First-principles data

LiH in Fm-3m, -1% biaxial strain in the (001) plane by DFT (PBEsol) → lowest optical phonon at the zone centre (negative if imaginary) 602.9 cm⁻¹, mean electronic relative permittivity 4.755, long-wavelength refractive index (mean over directions) 2.180, birefringence (extraordinary less ordinary index) 0.027 [experiment: unstrained LiH (Fm-3m): electronic permittivity = 3.6 (low temperature), refractive index = 1.9 (prism indices at 436-589 nm extrapolated to infinite wavelength)]
AlB2-type titanium diboride in P6/mmm, #191 by MACE-MPA-0 (machine-learned potential) (remark: without LO-TO splitting) → top optical phonon 860 cm⁻¹
Pt3TiSSe7 in P3m1, #156, -1.2% biaxial strain parallel to (11-20) by PBE+D3(BJ) → net moment 0.01 μB per atom
AlGa2As3 in Imm2, #44, +0.8% uniaxial deformation along [010] by PBEsol+D3(BJ) → volume 22.2 Å³ per atom
ordered HgS0.5Te0.5 in P3m1, #156 by DFT (PBEsol) (remark: without LO-TO splitting) → top optical phonon 237 cm⁻¹
ZrSiC2 in R3m, #160 by GW (G0W0@PBE) → calculated smallest direct gap 1.405 eV
SnBi2CdS6, sheet by DFT (PBEsol) → energy of formation -0.26 eV per atom
h-Al2Ti, -1.2% biaxial strain parallel to (001) by EAM (force field) (remark: without LO-TO splitting) → top optical phonon 402 cm⁻¹
HgNa3 in Fm-3m, #225, external pressure of 1.5 GPa by DFT (LDA) → calculated band gap 0.00 eV
MgPtO2 in R-3m, #166 by PW91 → energy of formation -1.48 eV per atom
magnesium germanium nitride in P3m1, #156 by mBJ → mean electron mass 0.22 electron masses
AlGaInP3 in Imm2, #44, at the lattice parameters of InGaAlAs3 by DFT (LDA) → calculated band gap 0.71 eV